KRbAu2 (space group No. 123) by PBEsol -> atomic volume 30.7 Å³/atom
ZnGa6SiN8 (space group No. 111) by r²SCAN -> atomic volume 11.1 Å³/atom
Pt2RhAl (space group No. 123) by HSE06 -> atomic volume 14.2 Å³/atom
Cd4ZnSTe4 (space group No. 160), (11-20) plane strained biaxially by -1.5% by LDA -> atomic volume 29.9 Å³/atom
Ba2CuAu (space group No. 194) by r²SCAN -> atomic volume 38.3 Å³/atom
CuSn3O4 (space group No. 38) by LDA -> atomic volume 16.4 Å³/atom
Ge2Bi2STe4 (space group No. 160) by rVV10 -> atomic volume 31.6 Å³/atom
ScZn2 (space group No. 164) by vdW-DF3-opt2 -> atomic volume 16.5 Å³/atom
Mg3Zn2O5 (space group C2/m), +0.75% biaxial strain in the (010) plane by r2SCAN+D3(BJ) -> atomic volume 9.4 Å³/atom
A15 Cr3Pt (space group No. 223), under 4.5 GPa pressure by HSE06 -> atomic volume 12.0 Å³/atom; vs experiment: Cr3Pt (Pm-3n) at ambient pressure: volume = 13.08 Å³/atom (diffraction)
Sc2GaN3 (space group No. 139) by PBEsol -> atomic volume 10.7 Å³/atom
Nb2Ta (space group No. 12), under uniaxial strain of +0.5% in the [100] direction by r2SCAN+SOC -> atomic volume 18.0 Å³/atom